1. B11 TiAg [P4/nmm], (100) surface, 4.3 Å film: PET-OMAD-S (machine-learned potential) surface energy per unit area 1.86 J/m²
2. HZO (HfZrO4) [P21/m], (0 1 0)-oriented surface, d_slab = 7.2 Å: HSE06@PBE E_vac − E_VBM 7.17 eV
3. cubic Laves phase NbCr2, V_Nb (q = 0), 24-atom host supercell, Nb-rich regime: DFT (LDA) (remark: doubtful: it includes the strain energy of another functional's geometry) energy of formation 4.61 eV
4. GeSiP2 [Cm], sheet, 2 layers: r2SCAN+D3(BJ)-ATM (remark: doubtful) E_vac − E_VBM 5.47 eV
5. B2 AlCo [Pm-3m]: DFT (r2SCAN) polycrystalline longitudinal sound velocity 7.787 km s⁻¹, transverse sound velocity vt of the polycrystalline aggregate 4.687 km s⁻¹, Debye temperature from elastic constants 688.6 K; vs experiment: Debye temperature = 630 K (calorimetric, adiabatic low-temperature calorimetry)
6. M'-yttrium tantalate [P2/c], V_Ta (q = 0), 24-atom supercell: DFT (r2SCAN) net magnetic moment of the simulation cell (spin only) 5 μ_B, largest local magnetic moment (spin contribution) 1.082 μ_B
7. rubidium hexafluoroantimonate (RbSbF6) [R-3], (11-20)-oriented surface, d_slab = 7.7 Å: DFT-PBEsol surface energy per unit area 0.07 J/m²
8. YSi2 [P6/mmm]: DFT-PBEsol density of electronic states g(E) within roughly 0.4 eV on either side of the Fermi level 0.520 states/eV per atom
9. strontium gallium tantalate (Sr2GaTaO6) [I4/m], N_O (6-fold site), 1 out of 24: DFT-PBE energy of substitution 5.26 eV
10. diiron silicide (Fe2Si) [P-3m1], (10-10)-oriented surface, d_slab = 10.2 Å: SevenNet-0 (machine-learned potential) surface energy per unit area 1.74 J/m²
11. cristobalite-type boron phosphate, V_P (q = 0), 48-atom supercell: PBE+D3 calculated max. energy gap near EF 5.181 eV, calculated occupied-unoccupied gap 0.618 eV
12. Co1 Ni1 [P-6m2], (11-20)-oriented surface, d_slab = 6.1 Å: DFT-PBEsol magnetic moment per atom 1.27 μB per atom
13. Pt2Mo-type VNi2, (1 1 0)-oriented surface, d_slab = 10.2 Å: DFT-PBE work function Φ 4.86 eV
14. Cr1 Hf1 N3 Ta1 [Imm2], (0 1 0)-oriented surface, d_slab = 8.7 Å: AM05 density of electronic states g(E) within roughly 0.2 eV on either side of the Fermi level 0.287 states/eV per atom, spin polarization ratio near the Fermi energy -31.83 %, largest local magnetic moment (spin contribution) 2.398 μ_B
15. Al1 As1 In2 P2 [Cm]: PBE+D3 directional harmonic mean hole mass ⟨1/mh*⟩⁻¹ 0.147 mₑ, mixing enthalpy with respect to Cm In3P2As and Cm Al3P2As 15.80 meV per atom
16. Ge1 Hg1 Se2 [Pmn21], (1 0 0)-oriented surface, d_slab = 7.8 Å: DFT (r2SCAN) conduction band minimum below the vacuum level 5.06 eV
17. As1 Ca1 Fe2 P1 [I4mm], (1 0 0)-oriented surface, d_slab = 7.8 Å: DFT-PBE (remark: doubtful) surface energy per unit area 1.63 J/m²
18. As2 Ba2 Cd1 [Cmc21]: DFT-PBEsol calculated Eg 0.45 eV
19. 3C-silicon carbide, (1 1 0)-oriented surface, film thickness: 15.4 Å, termination: H: HSE06+D3(BJ) calculated Eg 2.60 eV; vs experiment: bulk SiC (β (cubic, 3C), F-43m): band gap = 2.3 eV
20. Ge2 Ni2 Sr1 [I4/mmm], (1 0 0)-oriented surface, d_slab = 8.3 Å: DFT-PBE (remark: doubtful: it includes the strain energy of another functional's geometry) surface energy per unit area 0.96 J/m²
21. NbRu2Ti [Fm-3m]: DFT (r2SCAN) average vF 3.587 10⁵ m/s
22. O4 Si1 Sn1 [Cmmm], Si_Sn (q = 0), -1.5% biaxial strain in the (010) plane ({110} in the parent tetragonal cell), 24-atom supercell, referenced to the pure elements: DFT (r2SCAN) (remark: doubtful: it includes the strain energy of another functional's geometry) energy of formation -2.89 eV
23. Co2 Rh1 [Immm], (0 0 1)-oriented surface, d_slab = 15.4 Å: DFT (LDA) (remark: doubtful: it includes the strain energy of another functional's geometry) surface energy per unit area 2.79 J/m²
24. Ge5 Si3 [P-43m], As_Si, 1 out of 12: DFT-PBEsol energy of substitution 0.57 eV